Computed values

Compound	Symmetry	Case	Functional	Remark	Calculated smallest direct gap [eV]	experiment
rhombohedral HfSi6C7	R3m	-	GFN1-xTB (tight binding)	-	1.596	-
monoclinic LaYSc2O6	Cm	+0.75% uniaxial strain along [100]	HSE06	-	4.970	-
half-Heusler HfPtGe	F-43m	-	r2SCAN	-	1.616	-
PbLa2TiO6	R-3	-	mBJ	-	2.757	-
tetragonal Ba2ScNbO6	P4/mmm	-	GLLB-SC	-	2.367	-
Be2AsI	P3m1	-	GW (G₀W₀@PBE)	-	3.168	-
rhombohedral BaCdF2Cl2	R-3m	-	HSE06@PBE	-	5.406	-
rhombohedral MgGeSSe	R3m	-	LDA	-	1.072	-
rhombohedral Ba3WO6 (tribarium tungstate)	R-3	+0.8% biaxial strain in the (0001) plane	PBE0@PBE	-	5.420	-
Hg2Mg3S4Se	R3m	-	PBEsol	-	0.214	-
orthorhombic Li4AlTaO6	Amm2	+3% biaxial strain in the (100) plane	PBEsol	-	3.635	-
rhombohedral La2PbSnO6	R-3	-	HSE06	-	4.130	-
2H-copper aluminum oxide	P6_3/mmc	-	GW (G₀W₀@PBE)	-	3.017	-
thortveitite-type indium germanate	-	at 6 GPa	PBE	-	2.106	In2Ge2O7 (C2/m) at ambient pressure: band gap 4.43 eV
monoclinic Al2Ga2SiO8	C2/m	-	PBE	-	3.204	-
orthorhombic LiBF4 (lithium tetrafluoroborate)	Cmcm	-	PBE	-	8.659	-
Cd2ZnTe3	I-4m2	-1% biaxial strain in the (001) plane	PBE+rVV10L	-	0.645	-
monoclinic FePS3 (iron phosphorus trisulfide)	C2/m	-1.2% biaxial strain in the (001) plane	HSE06	not the ground state; doubtful: the step to a band edge, which was taken from another method's bands, may not hold here	2.703	-
hexagonal zinc sulfide	-	-3.6% uniaxial strain along [11-20], other dimensions held	HSE06@PBE	-	3.477	unstrained ZnS (2H, P63mc): band gap 3.89 eV
trigonal CdZnSSe	P3m1	-1% biaxial strain in the (0001) plane	PBE	-	1.078	Cd0.5Zn0.5S0.5Se0.5 (wurtzite, P63mc): band gap 2.43 eV (film, 300 K, optical transmission)
tetragonal lead titanate	P4mm	-3% biaxial strain in the (001) plane	GW (G₀W₀@PBE)	-	4.327	-
trigonal CdZnTe2	P3m1	+1.5% uniaxial strain along [11-20], other dimensions held	PBE	-	0.565	-
alpha-LiH2N	I-4	-	r2SCAN	-	4.146	-
WMo3Se3Te5	P3m1	+3.38% shear strain between [1-100] and [0001]	HSE06@PBE	-	1.065	-